First-principles data

formula & symmetry & case & functional & remark & result & expt. \\
\hline
HfPdCuGa & F-43m & Mo substituting for Hf, 1 in 8 & rev-vdW-DF2 & doubtful: it includes the strain energy of another functional's geometry & substitutional energy 2.41 eV & - \\
rock-salt KCl & Fm-3m & - & DFT (PBEsol) & - & calculated largest gap near EF 5.092 eV; calculated energy gap between occupied and unoccupied states 5.092 eV & band gap 8.7 eV \\